tetragonal Y₃Ni₂Zn in P4/mmm, no. 123 was studied in GGA-PBEsol, where its calculated band gap equals 0.0 eV. Within HSEsol, a (101̄0) slab of hexagonal Cd₃SSe₂ in P6₃mc, no. 186 (11.0 Å film) is found to have a calculated band gap of 2.0 eV. Within HSE06, a (001) slab of orthorhombic BaSn₂O₃ in Imma, no. 74 (15.4 Å film) is found to have a calculated band gap of 1.6 eV. Within HSE06, Ru4GeSi3 in P4/mmm is found to have a calculated band gap of 0.0 eV. Within r²SCAN, the (010) surface of LaCoAl in C2/m (4.4 Å film) is found to have a calculated band gap of 0.0 eV. rhombohedral Li₂CaAg₂As₂ in R3̄m, no. 166 was studied in r²SCAN, where its calculated band gap equals 0.0 eV. Within r²SCAN, the (100) surface of UFe2CSi in Cmcm (7.3 Å film) (remark: doubtful) is found to have a calculated band gap of 0.0 eV. A (112̄0) slab of rhombohedral SrRhZnIn in R3m, no. 160 (8.8 Å film) was studied in HSE06, where its calculated band gap equals 0.0 eV. Within HSE06, a (101̄1) slab of rhombohedral Mg₂Sc₂Pt₃ in R3̄m, no. 166 (11.6 Å film) is found to have a calculated band gap of 0.0 eV. orthorhombic CaHOF in Pmn2₁, no. 31 was studied in GGA-PBEsol, where its calculated band gap equals 5.1 eV. The (11-20) surface of HgZn3Se4 in P3m1 (10.1 Å film) was studied in optB88-vdW, where its calculated band gap equals 1.4 eV. Within LDA, the (10-10) surface of Mo2CoNi2Si4 in P-3m1 (9.8 Å film) is found to have a calculated band gap of 0.0 eV. Within HSE06+D3, rhombohedral HfZr₃S₈ in R3̄m, no. 166 is found to have a calculated band gap of 1.7 eV. Within HSE06, the (110) surface of K5HBr4 in I4/mmm (13.0 Å film) is found to have a calculated band gap of 4.0 eV. Within r²SCAN, orthorhombic Sc₃NiC₄ in Immm, no. 71 is found to have a calculated band gap of 0.0 eV. In the lab, it shows a band gap of 0 eV (a metal, no gap). A (010) slab of monoclinic Sr₂CdTeO₆ in C2/m, no. 12 (8.6 Å film) was studied in HSE06, where its calculated band gap equals 2.9 eV. As measured, bulk Sr2CdTeO6 (P21/c) has a band gap of 3.8 eV (powder, diffuse reflectance). Within HSE06, tetragonal KTlCl₄ in I4₁/a, no. 88 is found to have a calculated band gap of 3.9 eV. Within GGA-PBEsol, tetragonal CaCo₂P₂ in P4/nmm, no. 129 is found to have a calculated band gap of 0.0 eV. Within HISS, a (112̄0) slab of rhombohedral Sc₂Pd₃Sn₂ in R3m, no. 160 (4.5 Å film) is found to have a calculated band gap of 0.0 eV. The (11-20) surface of Cd3Hg2Se5 in R3m (8.6 Å film) was studied in AM05, where its calculated band gap equals 1.2 eV. Within HSE06, a (001) slab of tetragonal RhAg₈ in I4/mmm, no. 139 (4.1 Å film) is found to have a calculated band gap of 0.0 eV. Cs3Rb2CuBiSb in R3m was studied in r2SCAN+D3(BJ), where its calculated band gap equals 1.1 eV. Within HSE06, the (010) surface of Al2NP in Cm (3.5 Å film) is found to have a calculated band gap of 3.6 eV. Within HISS, tetragonal CsCaHCl₂ in P4/mmm, no. 123 is found to have a calculated band gap of 5.3 eV.